Computed values

Calculations on CsNaCuTaTe₂Se₂ (Ama2) with r2SCAN+rVV10 yield a formation energy of -0.86 eV per atom.
Calculations on AgPaO3 (Pnma) with HSE06 yield a formation energy of -2.64 eV per atom.
Calculations on Nb₃MoN₆ (Pmc2₁) with r2SCAN yield a formation energy of -0.98 eV per atom.
With r2SCAN, we obtain for LaIn2 (Imma) a formation energy of -0.67 eV per atom.
With r2SCAN, we obtain for Ag₃Ir₃O₁₁ (Pn3̄) a formation energy of -0.42 eV per atom.
With r2SCAN, we obtain for dysprosium oxychloride (DyOCl) (R3̄m) a formation energy of -3.48 eV per atom. Experimentally, DyOCl (P4/nmm) has a formation enthalpy of -986.2 kJ/mol (powder, average of published experimental values).
Calculations on Ni₆Ag₃Cd₂In₁₃ (Amm2) with r2SCAN yield a formation energy of -0.14 eV per atom.
With r2SCAN+rVV10, we obtain for La5Au2Bi (I4/mcm) a formation energy of -0.76 eV per atom.
Calculations on MgAl₂P₂S (Pmn2₁) with HSEsol yield a formation energy of -0.96 eV per atom.
With r2SCAN, we obtain for LiCa₄LaMg₂S₈ (C2/m) a formation energy of -2.13 eV per atom.
With r2SCAN, we obtain for ilmenite nickel(II) titanate a formation energy of -2.48 eV per atom. When it is measured, the formation enthalpy is -1202 kJ/mol (298 K, Kubaschewski's thermochemical tables).
Calculations on Na₂Be₅O₆ (P4̄m2) with r2SCAN yield a formation energy of -2.45 eV per atom.
Calculations on Ca₅Ti₂N₆ (C2/m) with r2SCAN yield a formation energy of -1.40 eV per atom.
Calculations on AgMgSiTe₃ (P3̄1m) with r2SCAN+rVV10 yield a formation energy of -0.39 eV per atom.
Calculations on B₄As₃P (I4̄2m) with r2SCAN yield a formation energy of -0.19 eV per atom.
Calculations on Cs₂RuIr₃SiAs₃ (P1) with r2SCAN yield a formation energy of -0.56 eV per atom.